Computed values

[r²SCANh] copper zinc aluminum selenide CuZn2AlSe4 in I-42m: volume = 22.1 Å³ per atom
[hybrid DFT (HSE06)] strontium protactinium oxide SrPa2O6 in C2/c: net moment = 0.00 μB per atom
[DFT (r2SCAN)] scandium platinum germanide Sc2Pt3Ge in P6_3/mmc: energy of formation = -1.08 eV per atom
[DFT (r2SCAN)] VNi2Be in Fm-3m: largest atomic moment = 0.53 μB, magnetisation = 0.34 T, size of the spin polarisation at Fermi level = 41 %, lead of parallel spins over the best other order = 10 meV per magnetic atom
[DFT (r2SCAN)] tilasite (AsCaFMgO4): net moment = 0.00 μB per atom
[the learned potential PET-OMATPES, at its own relaxed structure and not DFT's] calcium chromium thorium nitride Ca3CrTh2N4 in Pmm2: volume, as a learned potential alone relaxes it = 19.52 Å³ per atom, formation energy, as a learned potential alone relaxes it = -1.100 eV per atom, energy above rivals, as a learned potential alone relaxes it = 211 meV per atom
[hybrid DFT (HSE06)] uranyl dihydroxide in Aea2: computed band gap = 4.57 eV
[DFT (r2SCAN)] GeTa3Se6 in P63/mcm: energy of formation = -0.79 eV per atom
[DFT (r2SCAN)] ordered Sr0.75Ca0.25B2O4 in P1: net moment = 0.00 μB per atom
[DFT (r2SCAN)] gadolinium cobalt silicide GdCoSi3 in I4mm: volume = 15.6 Å³ per atom
[hybrid DFT (HSE06)] lithium lutetium oxide LiLuO2 in I4_1/amd: computed least direct gap = 6.04 eV
[DFT (r2SCAN)] chromium titanium oxide Cr3Ti3O8 in R-3m: net moment = 0.57 μB per atom
[r²SCAN+rVV10] H5O10P3 in P1: volume = 9.9 Å³ per atom
[r²SCAN+U] beta′-MoO3 in P21/c: computed band gap = 2.04 eV [experiment: MoO3 (α): band gap = 3.0 eV (approximate, reported values vary from 2.7 to 3.2 eV)]
[r²SCAN+U] AsCr2LiO6 in R3: volume = 9.3 Å³ per atom
[DFT (PBE)] NiSn in P63/mmc: volume = 17.6 Å³ per atom [experiment: volume = 18.18 Å³/atom (diffraction)]